{"formula": "Mg₆Ag₂Pd", "sg": "P3̄m1", "xc": "DFT-HSE06", "remark": "doubtful: it includes the strain energy of another functional's geometry", "heat of formation [eV/atom]": -0.29}
{"formula": "Hf3Se4Te2", "sg": "P-3m1", "xc": "r2SCAN+rVV10", "lowest q = 0 optical phonon frequency ν_opt (minus sign if imaginary) [cm^-1]": 17.52}
{"formula": "Tl₂SBr₃Cl₃", "sg": "Fmm2", "xc": "DFT-HSE06", "remark": "doubtful: the cell and its end members may not have kept one structure", "mixing enthalpy with respect to Fm3̄m Tl₂SCl₆ and Fm3̄m Tl₂SBr₆ [meV atom⁻¹]": 2.273}
{"formula": "Ag₆BiSb", "sg": "Pmm2", "xc": "MACE-MPA-0 (machine-learned potential)", "bulk modulus [GPa]": 67}
{"formula": "YPd", "sg": "Cmcm", "case": "-1.2% uniaxial strain along [010]", "xc": "DFT-HSE06", "remark": "without LO-TO splitting", "ω_max(Γ) [cm^-1]": 173}
{"formula": "sodium bismuth titanate", "sg": "P4mm", "xc": "WC", "theoretical band gap Eg [eV]": 2.33, "experiment": "Bi0.5Na0.5TiO3 (rhombohedral perovskite, R3c): band gap = 3.07 eV (powder, UV-vis absorption)"}
{"formula": "SrNiZnGa", "sg": "R3m", "case": "on the lattice of SrAgZnGa", "xc": "DFT-HSE06", "density of electronic states g(E) within roughly 0.2 eV on either side of the Fermi level [states/eV per atom]": 0.533, "Fermi-surface average of vF [10⁵ m/s]": 5.328}
{"formula": "ScBiO₂I₂", "sg": "P4mm", "case": "constrained to the YBiO₂I₂ lattice", "xc": "DD-r2SCANH", "theoretical band gap Eg [eV]": 3.04}